Q: What does PBEsol+D3(BJ) give for a freestanding sheet of BiSb5Te9 (space group Cm) (1L nanosheet)?
A: The ionization potential is 5.04 eV.

Q: What does DFT (r2SCAN) give for the (010) surface of Al4PAs3 (space group Cm) (9.9 Å film)?
A: The avg. NN distance r_NN is 2.389 Å, the geometric slab thickness excluding atomic radii is 8.407 Å and the min. internuclear distance is 2.293 Å.

Task: estimate the DFT (PBE) result for the CaCd2P2 (11-20) surface (space group P-3m1) (4.3 Å thick layer).
Answer: ionization potential 4.69 eV

Q: What does DFT (PBEsol) give for the B2 TiZn (110) surface (4.4 Å thick layer)?
A: The specific surface energy is 1.98 J/m2.

Task: estimate the PET-OMat-S (machine-learned potential) result for the HfO4W (010) surface (space group Cmmm) (6.9 Å thick layer).
Answer: specific surface energy 0.99 J/m2

Task: estimate the DFT (PBE) result for a (110) film of ScAlN2 (about 8 Å thick ({100} on the underlying cubic axes), with Lu for the outermost Sc).
Answer: ionization potential 2.19 eV

Q: What does DFT (PBEsol) give for a neutral Cu vacancy in NaCuO (space group I4/mmm) (36-atom cell)?
A: The average outward breathing displacement of the defect's nearest neighbours is 0.152 Å and the displacement d_max of the most displaced host atom is 0.161 Å.

Task: estimate the revPBE+D3(BJ) result for the Ni3Sn-type CdMg3 (10-10) surface (10.9 Å thick layer).
Answer: work function Φ 3.75 eV

Task: estimate the DFT (PBE) result for Al3Co4Ga (space group Im-3m).
Answer: bulk elastic modulus 180 GPa

Q: What does PW91 give for neutral H in an interstitial position in CuTa (space group R-3m) (32-site supercell)?
A: The D(E) averaged from about 0.4 eV below to about 0.4 eV above E_F is 0.716 states/eV per atom.

Q: What does DFT (PBEsol) give for Br replacing S (site 4 of 5) in S5SeZn6 (space group P3m1) (site fraction 1/15)?
A: The unit cell dimension a is 3.857 Å, the c-axis lattice parameter is 18.93 Å, the mean distance between the dopant and its 4 nearest neighbours is 2.634 Å and the relative change in volume per atom is 2.986 %.

Task: estimate the DFT-LDA result for a neutral Co interstitial in YCoGa5 (space group P4/mmm) (28-atom cell).
Answer: D(E) averaged from about 0.4 eV below to about 0.4 eV above E_F 0.409 states/eV per atom

Q: What does DFT (PBE) give for Zr replacing W (site 1 of 4) in MoN3W2 (space group P3m1) (doped with 25% zirconium)?
A: The unit cell dimension a is 3.043 Å, the c-axis lattice parameter is 18.60 Å, the mean distance between the dopant and its 4 nearest neighbours is 2.104 Å and the relative change in volume per atom is 4.897 %.

Task: estimate the DFT (PBEsol) result for rock-salt NaCl (space group Fm-3m).
Answer: unit cell dimension a 5.611 Å, ρ 2.198 g cm⁻³, avg. NN distance r_NN 2.805 Å and average nearest-neighbor distance around Na (CN = 6) 2.805 Å
In the lab, it shows a = 5.64 Å (298 K) and a density of 2.16 g/cm³ (halite, 298 K).

Task: estimate the DFT (PBE) result for B2 CoAl (space group Pm-3m).
Answer: D(E) averaged from about 0.2 eV below to about 0.2 eV above E_F 0.411 states/eV per atom

Task: estimate the DFT-LDA result for Sn replacing Sc in scandia (space group R-3c) (doped with 25% tin) (remark: doubtful: the moment doesn't fit the electron count, so bands are partly filled on this k-mesh).
Answer: theoretical largest energy gap near the Fermi level 2.300 eV and theoretical energy gap between occupied and unoccupied states 0.000 eV
In the lab, undoped Sc2O3 (cubic, Ia-3) shows a band gap of 6.0 eV.

Task: estimate the B3LYP result for neutral H in an interstitial position in Al3AsSb2 (space group P-4m2) (24-site supercell).
Answer: theoretical energy gap between occupied and unoccupied states 0.000 eV

Task: estimate the PBEsol+D3(BJ) result for As replacing S (site 2 of 2) in SSeSn (space group P3m1) (site fraction 1/8) (remark: doubtful).
Answer: net magnetic moment of the simulation cell (spin only) 0.064 μB and maximum spin magnetic moment on a single atom 0.010 μB

Task: estimate the DFT (PBE) result for the Li4O4W (101) surface (space group I4/m) (8.8 Å thick layer) (remark: doubtful: the gap is so narrow that the bands may be crossed or inverted).
Answer: theoretical smallest direct gap 0.109 eV

Q: What does DFT (PBEsol) give for the InN2Sc (100) surface (space group C2/m) (14.5 Å thick layer)?
A: The specific surface energy is 2.17 J/m2.

Task: estimate the PBE+D3 result for lanthanum dodecaboride (space group Fm-3m).
Answer: volume per atom 8.4 Å3/atom

Task: estimate the DFT (PBE) result for the CoFe2Ni (110) surface (space group Pmmm) (8.2 Å thick layer).
Answer: specific surface energy 2.12 J/m2

Task: estimate the DFT (PBE) result for the BrCl4Na4Tl (11-20) surface (space group R-3m) (4.1 Å thick layer).
Answer: theoretical smallest direct gap 4.182 eV

Q: What does DFT (PBE) give for the GeMgMn (100) surface (space group P4/nmm) (7.8 Å thick layer)?
A: The D(E) averaged from about 0.2 eV below to about 0.2 eV above E_F is 0.708 states/eV per atom, the spin polarization near the Fermi level is -7.43 % and the maximum spin magnetic moment on a single atom is 2.891 μB.